DFT results

- Cd6Zn (space group #148): DFT-LDA (remark: doubtful: it relaxed to a cell whose proportions differ from the given one's by over 8%) volume per atom 19.1 Å^3/atom
- Zn2CdSnO4 (space group #44): GGA-PBEsol ΔHf -1.06 eV atom⁻¹
- MnCoGe (space group I4mm): PBEsol+SOC total magnetic moment per atom 0.98 μ_B/atom [lab value: MnCoGe (Pnma): saturation moment per atom 1.29 μB (polycrystal, 2 K, magnetometry to 7 T)]
- half-Heusler ErNiBi: HSEsol largest atomic spin magnetic moment 3.016 μ_B